defect chalcopyrite CdAl2S4 (I-4): theory against experiment

Band gap. In the lab it is 4.2 eV (tetragonal, approximate). Calculations give 2.83 eV with LDA, 2.71 eV with PBE, 4.02 eV with r2SCANh, 2.74 eV with rev-vdW-DF2, 4.53 eV with TASK, 4.72 eV with DD-RSH-CAM with spin-orbit coupling, 2.83 eV with PBEsol+D3(BJ), 4.74 eV with DD-r2SCANH with spin-orbit coupling, 3.94 eV with HSE06, 2.90 eV with vdW-DF-cx, 3.36 eV with r²SCAN, 3.94 eV with LAK, 2.82 eV with PBEsol and 4.66 eV with GW (G₀W₀@r2SCAN).

Highest zone-center phonon (calculated without LO-TO splitting). In the lab it is 447 cm⁻¹ (at room temperature, by Raman scattering, on a single crystal), 449 cm⁻¹ (single crystal, Raman scattering) and 446.9 cm⁻¹ (single crystal, Raman scattering at room temperature). Calculations give 445 cm⁻¹ with PBEsol, 431.5 cm⁻¹ with PBE, 449 cm⁻¹ with r²SCAN and 440.7 cm⁻¹ with PET-OMAD-S (machine-learned potential).

Bulk modulus. In the lab it is 44.6 GPa (tetragonal) and 41.2 GPa (powder, 300 K, synchrotron X-ray diffraction in a diamond anvil cell). Calculations give 40.61 GPa with PET-OMAD-S (machine-learned potential), 46 GPa with r2SCAN+rVV10, 44 GPa with r²SCAN and 40.89 GPa with PBEsol.

Volume. Experiment gives 22.82 Å³/atom (diffraction). Calculations give 23.36 Å³/atom with SevenNet-0 (machine-learned potential), 22.26 Å³/atom with vdW-DF-cx, 22.32 Å³/atom with r2SCAN+rVV10, 22.9 Å³/atom with HSE06, 23.26 Å³/atom with PBE, 22.12 Å³/atom with HSEsol, 23.35 Å³/atom with LAK, 22.24 Å³/atom with PET-MAD-S 1.6+D3(BJ) (machine-learned potential), 22.74 Å³/atom with r²SCAN, 22.72 Å³/atom with PET-MAD-S 1.6 (machine-learned potential), 23.28 Å³/atom with PET-OMat-S (machine-learned potential), 22.1 Å³/atom with PBEsol, 21.29 Å³/atom with LDA and 22.46 Å³/atom with rev-vdW-DF2.

Lattice constant a. Experiment gives 5.564 Å (defect chalcopyrite, 298 K), 5.553 Å (tetragonal), 5.54 Å (295 K, synchrotron powder XRD) and 5.552 Å (CdGa2S4 type). Calculations give 5.522 Å with PBEsol, 5.634 Å with PBE and 5.595 Å with r²SCAN.

Lattice constant c. Experiment gives 10.32 Å (tetragonal) and 10.103 Å (CdGa2S4 type). Calculations give 10.26 Å with PBE, 10.14 Å with PBEsol and 10.15 Å with r²SCAN.